| Formula | Symmetry | Functional | Result | measured |
|---|---|---|---|---|
| Be1 Sb2 Sn1 | I-42d | r²SCAN+rVV10 | VB1–VB2 splitting 0.00 eV | - |
| Sb3 Si1 Ti5 | P63/mcm | r2SCAN meta-GGA | maximum ρλ over the transport axes 36.4 ×10⁻¹⁶ Ω m² | - |
| Cu1 Ni6 Zn2 | C2/m | r2SCAN meta-GGA | avg. Bader charge (Ni) -0.09 e; avg. Bader charge (Cu) -0.02 e; avg. Bader charge (Zn) 0.29 e | - |
| cubic Rb2Hg(CN)4 | - | r²SCAN+rVV10 | mean atomic volume 25.6 Å3/atom | Rb2Hg(CN)4 (R-3c): volume = 24.89 Å³/atom (diffraction) |
| Fe1 Ni2 Te2 | P21/m | r2SCAN meta-GGA | mean atomic volume 18.1 Å3/atom | - |
| Ag1 O6 W1 Zn2 | C2/m | r²SCAN shifted to the HSE06 gap | index of refraction at 589 nm for light polarized almost perpendicular to the ac-plane 1.77; refractive index at 589 nm at 43° to the c axis 1.77; principal refractive index at 589 nm (14° from a) 2.52 | - |
| Ir3 Mg2 V1 | Cmmm | r2SCAN meta-GGA | interband ε2 averaged over 800–2500 nm 41 | - |
| Cu1 Sc1 Sn1 Te3 | P21/m | r²SCAN+rVV10 | n(Sn 5p) per atom summed over filled states 1.8; n(Te 5s) per atom summed over filled states 1.8; DOS-weighted average of E − E_VBM over occupied Te 5s states -11.40 eV; n(Te 5p) per atom summed over filled states 4.6; DOS-weighted average of E − E_VBM over occupied Te 5p states -2.86 eV | - |